{"formula": "GaAlO3", "sg": "Cm", "case": "under uniaxial strain of +3% in the [001] direction", "xc": "GLLB-SC", "calculated band gap [eV]": 5.62, "measured": "GaAlO3 (alloy, R-3c): band gap 6.45 eV (film, XPS energy-loss onset)"}
{"formula": "WP (tungsten phosphide)", "sg": "P-6m2", "case": "pressure: 10 GPa", "xc": "r2SCAN+rVV10", "calculated band gap [eV]": 0.00, "measured": "WP (Pnma) at ambient pressure: band gap 0 eV (a metal, no gap)"}
{"formula": "Ir3Ge7-type molybdenum antimonide", "case": "pressure: 1 GPa", "xc": "PW91", "calculated band gap [eV]": 0.00}
{"formula": "RbF (rubidium fluoride)", "sg": "Fm-3m", "case": "under uniaxial strain of +2% in the [110] direction", "xc": "GGA-PBE", "calculated band gap [eV]": 6.06, "measured": "unstrained RbF (NaCl structure, Fm-3m): band gap 10.3 eV"}